Simulation summary

| Compound | Symmetry | Case | Theory | Remark | Result | observed |
|---|---|---|---|---|---|---|
| rock-salt NbC | Fm-3m | -1.6% biaxial strain parallel to (001) | PET-OMat-S (machine-learned potential) | - | lowest optical-branch frequency at the BZ center (negative for an imaginary mode) 456.8 cm-1 | - |
| L21 MnNi2Sb | - | - | PET-OMat-S (machine-learned potential) | - | lowest optical-branch frequency at the BZ center (negative for an imaginary mode) 124.4 cm-1 | - |
| Co4MgO5 | I-4m2 | - | rigid-ion Morse (force field) | - | lowest optical-branch frequency at the BZ center (negative for an imaginary mode) 93.19 cm-1 | - |
| NiAs-type MnSe | - | - | DFT-LDA | - | lowest optical-branch frequency at the BZ center (negative for an imaginary mode) 111.2 cm-1 | - |
| cubic perovskite KZnF3 | Pm-3m | -2.4% uniaxial strain along [001], other dimensions held | r2SCAN meta-GGA | - | lowest optical-branch frequency at the BZ center (negative for an imaginary mode) 139.1 cm-1; average high-frequency dielectric constant 2.280; static refractive index n(0) averaged over directions 1.510; n_e − n_o -0.001 | unstrained KZnF3 (Pm-3m): electronic permittivity = 2.17 (single crystal, infrared reflectivity at room temperature), refractive index = 1.53 (at 589 nm) |
| tetragonal GeO2 | - | - | r2SCAN+D3(BJ)-ATM | - | lowest optical-branch frequency at the BZ center (negative for an imaginary mode) 165.1 cm-1; average high-frequency dielectric constant 3.991; static refractive index n(0) averaged over directions 1.998 | electronic permittivity = 4.4 (along c), refractive index = 2.05 (tetragonal, rutile) |
| ordered Sn0.5Ge0.5O2 | P21/c | - | DFT (PBE) | - | lowest optical-branch frequency at the BZ center (negative for an imaginary mode) 128.2 cm-1 | - |
| cubic FeVSb | - | at the lattice parameters of NbFeSb | r2SCAN meta-GGA | doubtful | lowest optical-branch frequency at the BZ center (negative for an imaginary mode) 159.6 cm-1 | - |
| ordered InAs0.25Sb0.75 | P-4m2 | - | DFT (PBE) | - | lowest optical-branch frequency at the BZ center (negative for an imaginary mode) 37.68 cm-1 | - |
| CaLiSb | P4/nmm | +1% biaxial strain parallel to (001) | DFT (PBEsol) | - | lowest optical-branch frequency at the BZ center (negative for an imaginary mode) 78.63 cm-1 | - |
| AlGaInP3 | P3m1 | +3% shear, axes [0001] and [11-20] | DFT (PBE) | - | lowest optical-branch frequency at the BZ center (negative for an imaginary mode) 58.92 cm-1 | - |
| GaYN2 | P3m1 | - | MACE-MPA-0 (machine-learned potential) | - | lowest optical-branch frequency at the BZ center (negative for an imaginary mode) -209.4 cm-1 | - |